[DFT (PBE)] α-tantalum hemicarbide (space group #164): unit cell dimension a = 3.124 Å, lattice parameter c = 4.963 Å, theoretical density = 14.80 g/cm³, avg. NN distance r_NN = 2.197 Å [measured: a = 3.091 Å (α, hexagonal), density = 14.9 g/cm³ (X-ray density)]
[DFT (PBE)] cubic Ta3Fe3C (space group #227): largest atomic spin magnetic moment = 2.030 μB
[DFT (PBEsol)] WMoS4, sheet, -2% uniaxial strain in its plane, at right angles to a shortest lattice vector: E_vac − E_VBM = 5.82 eV
[rSCAN] tetragonal CuMnSb (space group #119), +2% uniaxial deformation along [001]: calculated bandgap energy = 0.00 eV [measured: unstrained CuMnSb (F-43m): band gap = 0 eV (a metal, no gap)]
[DFT (PBE)] trigonal ordered In0.5Al0.5N (space group #156), (0001) plane strained biaxially by -0.5%: calculated bandgap energy = 0.98 eV [measured: In0.5Al0.5N (alloy, wurtzite, P63mc): optical gap = 2.56 eV (film, sputtered on sapphire, degenerate n-type 10^20-10^21 cm-3, Burstein-Moss shifted)]
[DFT (PBE)] body-centered cubic sodium: unit cell dimension a = 4.183 Å, theoretical density = 1.043 g/cm³, avg. NN distance r_NN = 3.622 Å [measured: a = 4.282 Å (bcc, 293 K), density = 0.971 g/cm³ (cubic, 298 K)]
[DFT (PBEsol)] monoclinic ordered Ga0.75Al0.25Sb (space group #8), (001) plane strained biaxially by -1.2%: calculated bandgap energy = 0.20 eV
[PET-OMat-S (machine-learned potential)] hexagonal Mn3Cu3AsP2 (space group #189) (remark: not the ground state): formation energy from the elements = -0.09 eV/atom
[DFT (PBE)] diamond cubic silicon (space group #227) (remark: without LO-TO splitting): maximum zone-center phonon frequency (no LO-TO splitting) = 502 cm-1 [measured: highest zone-centre phonon = 520 cm⁻¹ (Raman scattering)]
[DFT (PBEsol)] orthorhombic BaSrSnTiO6 (space group #25) (remark: doubtful): directional harmonic mean hole mass ⟨1/m_h*⟩⁻¹ = 1.101 m₀
[BLYP] In (space group Im-3m): mean atomic volume = 32.0 Å³ per atom [measured: In (I4/mmm): volume = 26.14 Å³/atom (diffraction)]
[PBE+D3(BJ)] hexagonal zirconium trichloride (space group #193), +0.75% uniaxial deformation along [1-100]: average transverse strain = -0.106 %
[WC] rhombohedral NaMoO2 (space group #166), (0001) plane strained biaxially by +2.4%: electronic DOS in a window of about ±0.2 eV centered on the Fermi energy = 0.304 states/eV per atom, Fermi velocity averaged over the Fermi surface = 5.985 10⁵ m/s
[DFT (PBEsol)] Li2TaNbO6 (space group I4mm), +0.75% biaxial strain in the (001) plane: calculated E_g (direct) = 1.906 eV
[DFT (PBEsol)] Sn4SiGe3 (space group Cm), -1.5% biaxial strain in the (001) plane: mean atomic volume = 27.5 Å³ per atom
[DFT (PBE)] tetragonal niobium arsenide (space group #109), in the NbP lattice: bulk modulus = 253 GPa [measured: NbAs (tetragonal, I41md): bulk modulus = 180 GPa (high-pressure XRD)]
[DFT (PBEsol)] InGaSb2 (space group P3m1): mean atomic volume = 31.6 Å³ per atom
[PBE+D3] SnS2 (space group Fd-3m) (remark: doubtful): mean high-frequency relative permittivity = 6.863 [measured: SnS2 (P-3m1): electronic permittivity = 7.6 (in the basal plane)]
[r2SCAN meta-GGA] CoPtNi2Si4 (space group Pm): unit cell dimension a = 5.180 Å, length of lattice vector b = 3.368 Å, lattice parameter c = 5.785 Å, theoretical density = 7.960 g/cm³, avg. NN distance r_NN = 2.294 Å, lattice parameter β (conventional cell) = 90.12 degrees
[PET-OMAD-S (machine-learned potential)] trigonal InGa3Al2N6 (space group #156), +2.25% biaxial strain in (0001), no Poisson relaxation: strain-induced change in total energy = 14.73 meV atom⁻¹, mean in-plane stress (negative in compression) = 8.520 GPa
[HSE06@PBE] tetragonal ordered Cs0.5Rb0.5SnBr3 (space group #123), +3% biaxial strain in (100), no Poisson relaxation: calculated bandgap energy = 1.22 eV
[DFT-LDA] SnPtS4, two-dimensional crystal, biaxial strain ε_∥ = +0.5%: E_vac − E_VBM = 6.33 eV
[PET-MAD-S 1.6+D3(BJ) (machine-learned potential)] trigonal ZrSn3S4Se4 (space group #156), (0001) plane strained biaxially by +1.2%: strain-induced change in total energy = 3.109 meV atom⁻¹, mean in-plane stress (negative in compression) = 1.681 GPa
[DFT (PBEsol)] orthorhombic ordered Ge0.25Si0.75O2 (space group #71), -1.5% uniaxial deformation along [010]: distance from silicon to the furthest atom in its first coordination sphere = 1.858 Å, average transverse strain = 0.182 %
[r2SCAN meta-GGA] cubic ordered CdHf0.5Zr0.5O3 (space group #225) (remark: without LO-TO splitting): maximum zone-center phonon frequency (no LO-TO splitting) = 915 cm-1
[PBEsol+U] Y2SnTiO6 (space group R32): calculated E_g (direct) = 1.025 eV
[revPBE] trigonal Sr3SnSe (space group #156), in the Sr3GeSe lattice: calculated E_g (direct) = 0.580 eV
[r2SCAN meta-GGA] tetragonal PtFe3 (space group #123): net magnetization = 2.28 Bohr magnetons per atom [measured: PtFe3 (Cu3Au (L1_2) type, ordered, Pm-3m): saturation moment per atom = 2.2 μB (extrapolated to 0 K, magnetization)]
[DFT (PBE)] antifluorite sodium sulfide (space group #225): minimum optical phonon frequency ω_min at the Γ point (imaginary modes negative) = 184.3 cm-1
[PBE+U] VTiO3 (space group Pm-3m), at 4 GPa: calculated bandgap energy = 0.00 eV
[Stillinger-Weber (force field)] Cd5SSe2Te2 (space group R3m): elastic stiffness coefficient c44 = 24.74 GPa
[r2SCAN meta-GGA] monoclinic LuInTa2O8 (space group #3), (001) plane strained biaxially by -1.5%: electron effective mass = 1.99 m₀